TiVO4 [I-4m2, tetragonal]; r2SCAN meta-GGA; density of states within about 0.2 eV of the Fermi level: 0.507 states/eV per atom; spin polarisation near the Fermi level: 99.90 %; largest spin moment on one atom: 1.036 μB
Sr2BiVO6 [I4mm, tetragonal]; PBE+U; volume: 16.2 Å³ per atom
calcite-type cobalt(II) carbonate, collinear AFM, moments changing sign from one (0001) plane to the next; GGA-PBE; largest spin moment on one atom: 2.576 μB; energy relative to the ferromagnetic start: -22.66 meV per Co atom
B1 table salt, ε_[111] = -3%, uniaxial; PBE+D3 (remark: without LO-TO splitting); highest zone-center phonon frequency: 157 cm⁻¹ [measured: NaCl (Fm-3m): highest zone-centre phonon 164 cm⁻¹ (film, far-infrared transmission)]
WNbO4 [P-421m]; r2SCAN meta-GGA; formation energy: -2.41 eV per atom
ordered Ge0.5Sn0.5S2, atomically thin sheet; HSE06+D3(BJ); electron affinity: 5.21 eV
titanium monosilicide [Cmmm, orthorhombic], under biaxial strain of -0.8% in the (010) plane; GGA-PBEsol (remark: without LO-TO splitting); highest zone-center phonon frequency: 373 cm⁻¹
Zn4GeSi3N8 [P-4], +1.6% biaxial strain in the (110) plane; DFT-LDA; mean electron effective mass: 0.30 electron masses
BiTe [P-3m1], +0.8% biaxial strain in the (0001) plane; PET-OMat-S+D3(BJ) (machine-learned potential); energy relative to the unstrained cell: 0.703 meV/atom; mean in-plane stress, positive in tension: 0.427 GPa
ordered MgS0.5Se0.5 [P4/mmm, tetragonal], ε_[110] = -0.75%, uniaxial; r2SCAN meta-GGA; lowest optical phonon at the zone centre (negative if imaginary): 105.1 cm⁻¹
perovskite barium zirconium sulfide [Pnma, orthorhombic]; GGA-PBE; mean electron effective mass: 0.28 electron masses
Sb2WO6 [Aea2], -1% biaxial strain in the (001) plane; DFT-LDA; longest distance from W to its first shell of neighbours: 2.044 Å; strain normal to the (001) plane: 0.611 %
Fe3NiB4 [Cm, monoclinic], ε_[100] = -0.5%, uniaxial; GGA-PBE; volume: 7.9 Å³ per atom
ordered Cd0.5Zn0.5Te [P3m1, trigonal], ε_[11-20] = +0.75%, uniaxial; GGA-PBEsol; energy relative to the unstrained cell: 0.231 meV/atom; uniaxial stress, positive in tension: 0.358 GPa
Na2AuP [Cmcm, orthorhombic]; GW (G0W0 from PBE); theoretical band gap: 0.56 eV
CdZn5S6 [P3m1, trigonal], under biaxial strain of +1% in the (0001) plane; GGA-PBE; volume: 21.4 Å³ per atom